DFT results

compound, space group, system, experimental value, theory, result
zinc-blende magnesium telluride, -, -, band gap = 3.6 eV, DFT (PBE), calculated widest gap near the Fermi level 2.321 eV; calculated gap between filled and empty levels 2.321 eV
MgAl, R-3m, "(10-10) surface, 5.3 Å film", -, EAM (force field), surface energy 0.76 J/m²
MnCoPdNi, Pmm2, "(110) surface, 8.5 Å film", -, DFT (PBEsol), mean distance to the nearest neighbour 2.440 Å; distance between the film's outermost nuclei 6.627 Å; shortest distance between two atoms 2.384 Å
SrCu4As2, R-3m, -, -, DFT (PBEsol), density of states within about 0.4 eV of the Fermi level 0.240 states/eV per atom